Calculated properties

CuNiCo₄ in R3, Al incorporated on the Co sublattice (AlCo) (next to 6 Co, 3 Cu and 3 Ni), 1 out of 16 / BLYP (remark: doubtful) / total spin moment per cell: 25.32 Bohr magnetons
BeH2O2 in P212121, As substituting for O (site 2 of 2), 1 in 16 / AM05 / total spin moment per cell: 1 Bohr magnetons
Ni6AuZn5 in P2/m, neutral Zn vacancy (next to 8 Ni and 4 Zn), 24-atom cell, from the pure elements / DFT (PBEsol) / formation energy: 2.33 eV
Zr2TeSe3 in Cm / hybrid DFT (HSE06) / calculated E_gap: 0.00 eV
Ba4SrCaO6 in C2/m / rigid-ion Morse (force field) / polycrystalline transverse sound velocity: 2.458 km/s / elastic Debye temperature θ_D: 306.2 K
Pt₂VS₆ in P3̄m1 / DFT (r2SCAN) / average DOS within approximately ±0.4 eV of the Fermi level: 0.315 states/eV per atom / spin polarization near E_F: 73.14 % / largest local spin magnetic moment μ_spin: 1.341 Bohr magnetons
MnNa₂GeO₄ in Pc, neutral Mn-site vacancy (VMn), simulation box of 32 atoms / DFT (PBEsol) / total spin moment per cell: 13 Bohr magnetons / largest local spin magnetic moment μ_spin: 3.906 Bohr magnetons
ordered Zr₀.₇₅Ti₀.₂₅Te₂, As incorporated on the Te sublattice (AsTe) (next to 1 Ti and 2 Zr) in a sheet, 1 out of 24 / DFT (r2SCAN) (remark: doubtful) / substitutional energy: 0.81 eV
Cu6ZnO8 in Fm-3m / GAM / average DOS within approximately ±0.4 eV of the Fermi level: 0.516 states/eV per atom
Al₃V₅ in I4̄m2 / PET-OMAD-S (machine-learned potential) (remark: without LO-TO splitting) / highest-frequency Γ mode without LO–TO splitting: 373 cm-1
KAgF5 in C2/m, (100) surface, 4.2 Å film / mBEEF (remark: doubtful: it includes the strain energy of another functional's geometry) / surface energy γ: 0.15 J m-2
cubic barium zirconate, neutral Ar interstitial (Arᵢ), simulation box of 40 atoms / DFT (r2SCAN) / maximum host-atom displacement: 0.788 Å
zinc blende scandium nitride in F4̄3m / DFT (LDA) / mean atomic volume: 13.8 Å3/atom; vs experimental value: ScN (Fm-3m): volume = 11.39 Å³/atom (diffraction)
YbB6 in Pm-3m / PET-OMat-S (machine-learned potential) / mean atomic volume: 9.7 Å3/atom
AlGaLa in P6₃/mmc, Si incorporated on the Al sublattice (SiAl), 1 out of 8 / hybrid DFT (HSE06) / average DOS within approximately ±0.4 eV of the Fermi level: 0.418 states/eV per atom
TiCuGe in I4/mmm, Al incorporated on the Ge sublattice (AlGe), 1 out of 18 / DFT (LDA) (remark: doubtful: it includes the strain energy of another functional's geometry) / substitutional energy: 0.83 eV
ordered Mg₀.₅Zn₀.₅CN₂ in I2₁2₁2₁ / hybrid DFT (HSE06) (remark: doubtful) / harmonic mean of the directional hole effective masses: 2.082 mₑ
Nb₂NiS₆ in C2/m, isolated sheet, number of layers: 2 / HISS (remark: doubtful) / calculated E_gap: 0.29 eV
Nb2ZrCr in Cmmm / DFT (r2SCAN) / mean atomic volume: 17.6 Å3/atom
Sn₂BaGe₂ in I4/mmm, Cs incorporated on the Ba sublattice (CsBa), 1 out of 5 / DFT (PBEsol) / average DOS within approximately ±0.4 eV of the Fermi level: 0.385 states/eV per atom
Hf2TlC in P63/mmc, N substituting for C, 1 in 8 / hybrid DFT (HSE06) / average DOS within approximately ±0.4 eV of the Fermi level: 0.201 states/eV per atom
ordered BaMg₂Sn₁.₅Ge₀.₅ in C222, Cd incorporated on the Mg sublattice (CdMg) (site 3 of 3), 1 out of 12 / vdW-DF2 / average DOS within approximately ±0.4 eV of the Fermi level: 0.296 states/eV per atom
MoTa₃ in C2/m, (100) facet, thickness t = 9.2 Å / hybrid DFT (HSE06) (remark: doubtful: it includes the strain energy of another functional's geometry) / surface energy γ: 2.75 J m-2
BiRuPb₂O₆, (001)-oriented film, approximately 8 Å thick, indexed in the ordered unit cell, with Sr on the outermost Pb sites / hybrid DFT (HSE06) / VBM depth below vacuum: 3.93 eV
LiFePO4 in Cmcm, neutral O vacancy (3-fold site), 28-atom cell, from the pure elements / hybrid DFT (HSE06) (remark: doubtful: it includes the strain energy of another functional's geometry) / formation energy: 4.79 eV
CaRuGa2 in Pnma, (100) surface, 11.0 Å film / HISS (remark: doubtful: it includes the strain energy of another functional's geometry) / surface energy γ: 1.36 J m-2
δ′-dititanium nitride in I4₁/amd, (101) facet, thickness t = 7.4 Å / PET-MAD-S 1.6 (machine-learned potential) / surface energy γ: 2.55 J m-2
Al₃Ni₂Rh in P4/mmm, Ag incorporated on the Ni sublattice (AgNi), 1 out of 8 / TASK / average DOS within approximately ±0.4 eV of the Fermi level: 0.348 states/eV per atom
Ir₃HfCa₂ in P6₃/mmc / OFR2 / calculated E_gap: 0.00 eV
Al₅Ru₆Nb in C2/m / HSEsol / average DOS within approximately ±0.4 eV of the Fermi level: 0.462 states/eV per atom
double perovskite WNiCa₂O₆, (010) facet, thickness t = 11.0 Å / hybrid DFT (HSE06) / largest local spin magnetic moment μ_spin: 1.751 Bohr magnetons
In₃ZnPd₄Ba₂ in C222 / DFT (r2SCAN) / average DOS within approximately ±0.4 eV of the Fermi level: 0.494 states/eV per atom